δ-AuSn, (10-10) in-plane biaxial strain of +2% by PET-OMat-S (machine-learned potential) => elastic strain energy 4.609 meV atom⁻¹, average in-plane normal stress (+ tensile, − compressive) 1.469 GPa
beta-copper iodide (space group P63mc) by PBEsol => lattice parameter along the a axis 4.191 Å, length of lattice vector c 6.903 Å, mass per unit volume 6.024 g/cm3, mean nearest-neighbour distance 2.571 Å; vs observed: a = 4.31 Å (wurtzite, 298 K); CuI (marshite, F-43m): density = 5.67 g/cm³
trigonal platinum(IV) sulfide (space group P-3m1) by LDA => lowest optical-branch frequency at the BZ center (negative for an imaginary mode) 297.8 cm^-1
Zn3S2Se (space group I-4m2), -0.5% biaxial strain in the (001) plane by PET-OMAD-S (machine-learned potential) => elastic strain energy 0.271 meV atom⁻¹, average in-plane normal stress (+ tensile, − compressive) -0.431 GPa
gallium antimonide, same cell size and shape as AlSb by PBEsol0 => theoretical E_g 0.77 eV; vs observed: unstrained GaSb (ZnS type, F-43m): band gap = 0.7 eV (298 K)
hexagonal NiIn2SnO6 (space group P-6m2), (0001) in-plane biaxial strain of +1.2% by PBEsol => density of states N(E) averaged over approximately E_F ± 0.2 eV 0.143 states/eV per atom, elastic strain energy 2.738 meV atom⁻¹, average in-plane normal stress (+ tensile, − compressive) 3.066 GPa
gray As (space group R-3m), +2.4% uniaxial strain along [1-100], other dimensions held by SevenNet-l3i5+D3(BJ) (machine-learned potential) => lowest optical-branch frequency at the BZ center (negative for an imaginary mode) 164.6 cm^-1
zincblende zinc sulphide (space group F-43m), uniaxially strained by +1% along [111] by Stillinger-Weber (force field) => elastic strain energy 0.391 meV atom⁻¹, σ (uniaxial, tension positive) 0.511 GPa
hexagonal LaMg2Al3 (space group P6/mmm) by MACE-MPA-0 (machine-learned potential) => C44 36.81 GPa, Poisson's ratio (Voigt–Reuss–Hill average) 0.227, v_L (polycrystal) 5.581 km/s, shear sound speed (polycrystalline) 3.316 km/s, Debye temperature (elastic) 392.8 K
trigonal Ge7Sn (space group P3m1), (0001) in-plane biaxial strain of +1.5% by PBE => ε_⊥ (normal to the (0001) plane) -0.530 %
orthorhombic SnGeO2 (space group Pmn21) by rev-vdW-DF2 => heat of formation -1.31 eV atom⁻¹
monoclinic manganese phosphorus trisulfide (space group C2/m) by LDA (remark: not the ground state) => magnetic moment 0.98 μB/atom
rhombohedral SrZrAs2 (space group R-3m) by PET-MAD-S 1.6 (machine-learned potential) => mean atomic volume 25.0 Å³/atom
monoclinic Be3CdO4 (space group Pm), (001) in-plane biaxial strain of +1.5% by vdW-DF-cx => theoretical E_g (direct) 1.777 eV
molybdenum ditelluride, ultrathin sheet, in-plane uniaxial ε = -2%, ⊥ shortest lattice translation by LDA (remark: doubtful) => density of states N(E) averaged over approximately E_F ± 0.2 eV 0.170 states/eV per atom
trigonal Cr2Nb2C3Si (space group P3m1) by PET-OMat-S (machine-learned potential) => K_0 209 GPa
monoclinic FeMoPSb (space group Pm) by PET-OMat-S (machine-learned potential) => mean atomic volume 15.8 Å³/atom
orthorhombic Al4PAs3 (space group Amm2) by r2SCAN => mean atomic volume 22.2 Å³/atom
tetragonal silver tetrafluoroaurate (space group I4/mcm), +2% biaxial strain in (001), no Poisson relaxation by r2SCAN => elastic strain energy 2.451 meV atom⁻¹, average in-plane normal stress (+ tensile, − compressive) 1.948 GPa
monoclinic TaW2Mo (space group P2/m) by PBE => lowest optical-branch frequency at the BZ center (negative for an imaginary mode) 142.2 cm^-1
trigonal SnGeSi2O8 (space group P3), +2.4% biaxial strain in (0001), no Poisson relaxation by GLLB-SC => electron effective mass m* 0.74 m_e
monoclinic In2AlPAs2 (space group Cm), 1.5 GPa by LDA => lattice parameter along the a axis 13.55 Å, cell parameter along the b axis 4.102 Å, length of lattice vector c 5.788 Å, mass per unit volume 4.990 g/cm3, mean nearest-neighbour distance 2.426 Å, min. In–1NN distance 2.512 Å
monoclinic ZrO2 (space group P21/c), -2.25% biaxial strain in the (010) plane by WC => electron effective mass m* 1.20 m_e
TiReS2Se2, ultrathin sheet by LDA+SOC => density of states N(E) averaged over approximately E_F ± 0.2 eV 0.351 states/eV per atom
tetragonal TlScTe2 (space group P4/mmm) by PBEsol => mean atomic volume 26.3 Å³/atom
tetragonal ZrVIrSi2 (space group I-4m2), same cell size and shape as ZrVCoSi2 by PBEsol => mean nearest-neighbour distance 2.415 Å, average Ir-site bond length (8 nearest neighbors) 2.502 Å
PbZnS2 (space group P3m1), on the lattice of PbCdS2 by HSE06 => theoretical E_g (direct) 2.388 eV
trigonal cadmium sulphide (space group P3221) by HSE06@PBE => theoretical E_g 1.82 eV; vs observed: CdS (phase not stated): band gap = 2.4 eV (bulk crystal)
trigonal Se (space group P3221), -0.8% biaxial strain in the (10-10) plane by PBEsol+D3(BJ) (remark: without LO-TO splitting) => top zone-centre optical mode 199 cm^-1; vs observed: unstrained Se (P3221): highest zone-centre phonon = 237 cm⁻¹ (Raman-active A1 mode)
rhombohedral CoRuSi2Ge2 (space group R-3m) by PET-OMat-S (machine-learned potential) => C44 54.70 GPa
β-nickel monoaluminide by SevenNet-0 (machine-learned potential) => isotropic shear modulus μ (Hill approximation) 35.28 GPa, Hill Young's modulus E_H 99.07 GPa, Poisson's ratio (Voigt–Reuss–Hill average) 0.404, v_L (polycrystal) 6.086 km/s, shear sound speed (polycrystalline) 2.442 km/s, Debye temperature (elastic) 359.4 K; vs observed: shear modulus = 71.5 GPa (B2, 298 K), Young's modulus = 206 GPa (B2), Poisson's ratio = 0.313 (298 K)
Ga2TeSe, ultrathin sheet, in-plane uniaxial ε = +1%, ⊥ shortest lattice translation by r2SCAN (remark: doubtful) => conduction band minimum below the vacuum level 4.12 eV